Simulation summary

rhombohedral barium manganese oxide Ba₃Mn₂O₈ (space group #166), neutral missing O atom (v_O) (5-fold site), calculated in a cell of 26 atoms by DFT-PBEsol (remark: doubtful: two programs disagree under PBEsol) -> largest spin moment on one atom 2.956 μB
NaAgCl2 (space group P4/mmm) by DFT-PBE (remark: doubtful: it includes the strain energy of another functional's geometry) -> formation energy -1.14 eV/atom
Ge₄SSe₃, neutral missing Se atom (v_Se) (site 2 of 3) in a sheet, calculated in a cell of 32 atoms by DFT-PBEsol (remark: doubtful: the k-points may have missed a band edge, or a crossing of bands) -> ionization potential 4.45 eV
Ta (space group Im-3m), neutral Ta interstitial, 32-atom cell, from the pure elements by PET-OMAD-S (machine-learned potential) -> formation energy 6.86 eV
C, F on a lattice site (F_C) in a sheet, in-plane εxx = εyy = +3.2%, 1/32 substitution by HSE03 -> electron affinity 4.38 eV
HfTi2VO8 (space group P2/m), neutral O interstitial, 24-atom cell by DFT-r2SCAN -> net spin moment of the cell 2 μB, largest spin moment on one atom 0.998 μB
rhombohedral thallium oxide Tl₂O (space group #166), sheet, 4 monolayers by PBEsol+D3(BJ) -> electron affinity 3.81 eV
trigonal titanium tin selenide TiSn₂Se₆ (space group #164), substitutional Sb impurity at the Sn site (Sb_Sn), 1 out of 8 by PBE+D3(BJ) -> lattice constant a 3.733 Å, lattice constant c 18.00 Å, mean distance from the doped site to its 6 nearest neighbours 2.736 Å, change in volume per atom 0.443 %
VSe2 (space group P-3m1), sheet, 1 layer by PBE+D3(BJ) (remark: not the ground state; doubtful) -> magnetic moment 0.18 μB/atom
HfNi2Si2 (space group I4/mmm), (100) surface, 7.4 Å film by PW91 (remark: doubtful: it includes the strain energy of another functional's geometry) -> surface energy 2.19 J/m2
cubic aluminum antimonide AlSb (space group #216), (110) surface plane, 11.0-Å-thick slab by HSE06@PBE -> electron affinity 4.01 eV [experiment: electron affinity = 3.65 eV (single crystal, (110) face, photoelectric threshold minus gap)]
double perovskite Ba₂YNbO₆ by DFT-PBEsol -> calculated band gap 2.98 eV [experiment: band gap = 3.8 eV (powder, diffuse reflectance)]
orthorhombic tungsten molybdenum selenide WMoSe₄ (space group #51), sheet, 1 ML by r²SCAN+D3(BJ) -> electron effective mass 0.43 m_e
monoclinic Sn₂Si₂Ge₃C (space group #8), (010) surface plane, 3.9-Å-thick slab by PET-MAD-S 1.6 (machine-learned potential) -> surface energy 0.57 J/m2
Mn2CoNi (space group P4/mmm), (110) surface, 8.1 Å film by DFT-PBEsol -> surface energy 2.40 J/m2
monoclinic chromium iron boride CrFeB₈ (space group #10), (110) surface plane, 5.0-Å-thick slab by DFT-PBE (remark: doubtful) -> mean distance to the nearest neighbour 1.730 Å, distance between the film's outermost nuclei 3.430 Å, shortest distance between two atoms 1.631 Å
Pd3CuSn4 (space group P-3m1), (10-10) surface, 10.7 Å film by DFT-PBEsol -> work function 4.30 eV
orthorhombic Ba₂GeSi (space group #38), (010) surface plane, 5.0-Å-thick slab by AM05 -> work function 0.13 eV
tetragonal calcium nickel phosphide Ca₂Ni₆P₅ (space group #139) by DFT-PBEsol -> lattice constant a 3.825 Å, lattice constant c 23.59 Å
rock-salt MgO, (001) surface plane, 10.5-Å-thick slab by rSCAN -> calculated band gap 4.27 eV [experiment: bulk MgO (Fm-3m): band gap = 7.8 eV]
tetragonal Ag-Ni-Sn compound Ag₂NiSn (space group #129), (100) surface plane, 4.2-Å-thick slab by DFT-PBEsol (remark: doubtful) -> density of states within about 0.2 eV of the Fermi level 0.714 states/eV per atom
orthorhombic nickel antimonide Ni₃Sb (space group #59), (100) surface plane, 4.2-Å-thick slab by DFT-PBEsol (remark: doubtful) -> density of states within about 0.2 eV of the Fermi level 1.047 states/eV per atom
orthorhombic hafnium titanium oxide HfTiO₄ (space group #31), (100) surface plane, 5.9-Å-thick slab by DFT-PBE -> surface energy 0.32 J/m2
orthorhombic AlBN₂ (space group #26), (010) surface plane, 10.0-Å-thick slab by HSE06@PBE -> calculated smallest direct gap 3.362 eV
monoclinic BaSrTe₂O₆ (space group #6) by DFT-HSE06 (remark: doubtful: it includes the strain energy of another functional's geometry) -> energy of mixing from BaTeO3 and SrTeO3 in the P21/m structure 7.402 meV/atom
tetragonal Ba₂SrCaTi₄O₁₂ (space group #139) by BLYP (remark: doubtful) -> electron effective mass 0.64 m_e
Zn2STe (space group P3m1) by DFT-PBEsol -> volume 23.4 Å³/atom
monoclinic HfZrSe₂Te₂ (space group #10) by PBE+D3(BJ) -> density of states within about 0.2 eV of the Fermi level 0.210 states/eV per atom, shear modulus (Hill average) 24.06 GPa, Young's modulus (Hill average) 57.48 GPa
2H-WS₂ (space group #194), substitutional Ga impurity at the W site (Ga_W), +4.5% (0001) epitaxial strain, dopant fraction 1/8 by optB88-vdW (remark: doubtful) -> net spin moment of the cell 0.087 μB, largest spin moment on one atom 0.017 μB
orthorhombic ZnGeN2 (space group Pna21), (100) surface, 10.9 Å film by PET-OMAD-S (machine-learned potential) -> surface energy 1.69 J/m2
trigonal Mg₃Bi₂, (112̄0) surface plane, 7.1-Å-thick slab by SCAN (remark: doubtful: it includes the strain energy of another functional's geometry) -> surface energy 0.58 J/m2
cubic Zn₄SeS₃ (space group #215) by r²SCANh -> calculated band gap 3.14 eV